DFT results

Calculations on Al2 P6 Sc1 (No. 191) with DFT-LDA yield a density of states within about 0.2 eV of the Fermi level of 0.334 states/eV per atom.
Calculations on Co1 Ga1 Mn1 Ru1 (No. 160) with DFT (r2SCAN) (remark: doubtful) yield a net magnetic moment of 0.00 μB/atom.
Calculations on K1 La1 O6 Ti2 (No. 38) (initial symmetry: Cm (No. 8)) with MACE-MPA-0 (machine-learned potential) yield an energy relative to the Amm2 structure of 0.00 meV/atom.
Calculations on Cu1 Mg1 Rh1 Zr1 (No. 111) with DFT (r2SCAN) yield a bulk modulus of 121 GPa.
With DFT (PBEsol), we obtain for Sb2Se3 (antimony(III) selenide) (No. 166) (P = 2 GPa) (remark: doubtful) a density of states within about 0.2 eV of the Fermi level of 0.433 states/eV per atom.
With DFT (r2SCAN), we obtain for Ca2 Pd1 Ru1 Zn1 (No. 44) a density of states within about 0.2 eV of the Fermi level of 0.520 states/eV per atom.
Calculations on Cd3Sn2Se3TeS (Cm) with hybrid DFT (HSE06) yield a volume of 30.8 Å³/atom.
Calculations on Ca1 Cu2 Sn2 (No. 129) with r2SCAN-L yield a volume of 21.3 Å³/atom.
Calculations on W2MoVTe8 (P3m1) (-0.75% biaxial strain in the (0001) plane) with r2SCAN+rVV10 yield a lattice constant a of 3.533 Å, a lattice constant c of 28.45 Å, a density of 8.288 g/cm³, a mean distance to the nearest neighbour of 2.716 Å, a shortest distance from Mo to its first shell of neighbours of 2.721 Å and a longest distance from Mo to its first shell of neighbours of 2.722 Å.
Calculations on V2W2S7Te (P3m1) with DFT-LDA yield a density of states within about 0.4 eV of the Fermi level of 0.431 states/eV per atom, a spin polarisation near the Fermi level of -2.86 % and a largest spin moment on one atom of 0.327 μB.
With PET-OMAD-S (machine-learned potential), we obtain for Ga4 La3 Pd4 (No. 71) (remark: doubtful: it relaxed to a cell whose proportions differ from the given one's by over 8%) a formation energy of -0.82 eV/atom.
Calculations on Cu2 La3 Sn4 (No. 12) with DFT (r2SCAN) yield a volume of 26.7 Å³/atom.
Calculations on Ni2 Pt7 (No. 69) with DFT (r2SCAN) (remark: doubtful) yield a formation energy of -0.08 eV/atom.
With DFT (PBEsol), we obtain for Mg3YTe4 (Cmmm) a density of states within about 0.2 eV of the Fermi level of 0.368 states/eV per atom.
With DFT (PBEsol), we obtain for Al3 Ga3 N5 P1 (No. 25) (-0.5% uniaxial deformation along [010]) a density of states within about 0.4 eV of the Fermi level of 0.054 states/eV per atom, an energy relative to the unstrained cell of 0.178 meV/atom and a uniaxial stress, positive in tension of -1.011 GPa.
With DFT-LDA, we obtain for IrNi7 (Fm-3m) a calculated band gap of 0.00 eV.
Calculations on Cu2 Pb3 Se3 Te2 (No. 166) with DFT (r2SCAN) yield a formation energy of -0.22 eV/atom.
With LDA+U, we obtain for CuTiO3 (copper titanate) (No. 2) a calculated band gap of 0.00 eV.
Calculations on Nb1 Ni1 O3 (No. 167) with DFT (PBEsol) yield a formation energy of -1.81 eV/atom.
With hybrid DFT (HSE06), we obtain for Au2 In2 Sb1 Sn1 (No. 160) a formation energy of -0.12 eV/atom.
With HSE06+D3(BJ), we obtain for Al1 Ga7 S8 (No. 156) a mean electron effective mass of 0.65 m_e.
With DFT (r2SCAN), we obtain for Li1 Lu1 Ni1 Si1 (No. 216) an elastic constant C44 of 63.59 GPa, a Poisson's ratio (Hill average) of 0.261, a longitudinal speed of sound in a polycrystal of 4.954 km/s, a transverse speed of sound in a polycrystal of 2.816 km/s and an elastic Debye temperature of 385.6 K.
With OFR2, we obtain for rock-salt scandium mononitride (No. 225) (biaxial ε∥ = +1.5%, (110) plane) a volume of 11.6 Å³/atom. As measured, unstrained ScN (Fm-3m) has a volume of 11.39 Å³/atom (diffraction).
Calculations on In1 Pd2 Sr1 (No. 51) with DFT (PBEsol) yield a density of states within about 0.2 eV of the Fermi level of 0.416 states/eV per atom and an energy relative to the P63/mmc structure of 21.42 meV/atom.